First-principles data

| formula | space group | case | functional | remark | result | experiment |
|---|---|---|---|---|---|---|
| ScPb2TaS6 | Fm-3m | - | HSEsol | - | calculated smallest direct gap 0.733 eV | - |
| Pb3VPO8 | R3m | - | rev-vdW-DF2 | - | lattice constant a 5.596 Å; lattice constant c 20.31 Å; density 7.520 g/cm³; mean distance to the nearest neighbour 1.822 Å | - |
| MgZn2O3 | Cm | Cm order with 39% unlike pairs | PBE0@PBE | - | calculated band gap 3.79 eV | MgZn2O3 (alloy, P63mc): band gap = 3.99 eV (film, optical transmission) |
| Fe | Fm-3m | - | GGA-PBEsol | doubtful | elastic constant C44 269.8 GPa; Poisson's ratio (Hill average) 0.248; longitudinal speed of sound in a polycrystal 7.799 km/s; transverse speed of sound in a polycrystal 4.513 km/s; elastic Debye temperature 696.0 K | Fe (Im-3m): Poisson's ratio = 0.293 (293 K), transverse speed of sound = 3240 m/s, or 3.24 km/s (298 K, Armco iron), Debye temperature = 477 K (from elastic constants, low-temperature limit); Fe (bcc, Im-3m): longitudinal speed of sound = 5800 m/s |
| SiGe | Imm2 | - | GGA-PBE | - | lattice constant a 3.953 Å; lattice constant b 13.05 Å; lattice constant c 6.843 Å; density 3.790 g/cm³; mean distance to the nearest neighbour 2.409 Å; shortest distance from Si to its first shell of neighbours 2.391 Å | - |
| Nb3Mo3PtAl | R3 | - | PET-OMAD-S (machine-learned potential) | - | lowest optical phonon at the zone centre (negative if imaginary) 105.2 cm⁻¹ | - |
| La2FeSiO6 | P4/mmm | - | MACE-MPA-0 (machine-learned potential) | - | shear modulus (Hill average) 62.42 GPa; Young's modulus (Hill average) 167.0 GPa; elastic constant C11 271.3 GPa; elastic constant C12 120.6 GPa; elastic constant C13 121.8 GPa; elastic constant C33 274.5 GPa | - |
| LiScNiF6 | P321 | - | PBE+U | - | volume 11.7 Å³ per atom | - |